Simulation summary

## LaNi12B6 (Cmc2_1)
PBE0 results
volume: 10.1 Å³/atom
expt.: volume = 10.37 Å³/atom (diffraction)

## Zr5Pb3 (P6_3/mcm)
LDA results
volume: 22.4 Å³/atom
expt.: volume = 23.04 Å³/atom (diffraction)

## YNiAl (P-62m)
PET-OMat (a learned potential that was trained on PBE), at its own relaxed structure and not DFT's results
volume: 18.1 Å³/atom

## GdIn3 (Pm-3m)
AM05 results
volume: 24.2 Å³/atom

## CeRu4P12 (Im-3)
RPBE results
volume: 15.8 Å³/atom

## Rb2CO3 (P2_1/c)
vdW-DF2 results
volume: 18.7 Å³/atom
expt.: volume = 17.98 Å³/atom (diffraction)

## K3NaSn3Se8 (P4/nbm)
revPBE+D3 results
volume: 29.2 Å³/atom

## Bi3(TeO6)(BO3) (P6_3)
vdW-DF-cx results
volume: 13.9 Å³/atom
expt.: volume = 13.97 Å³/atom (293 K, diffraction)

## K2B4O7 (P-1)
MS2 results
volume: 11.9 Å³/atom
expt.: volume = 11.92 Å³/atom (diffraction)

## cubic Y2O3 (Ia-3)
BEEF-vdW results
volume: 15.3 Å³/atom
expt.: volume = 14.90 Å³/atom (295 K, diffraction)

## h-YInO3
HSEsol results
volume: 13.6 Å³/atom
expt.: volume = 13.86 Å³/atom (diffraction)

## Ti2SnC MAX phase (P6_3/mmc)
LDA results
volume: 14.2 Å³/atom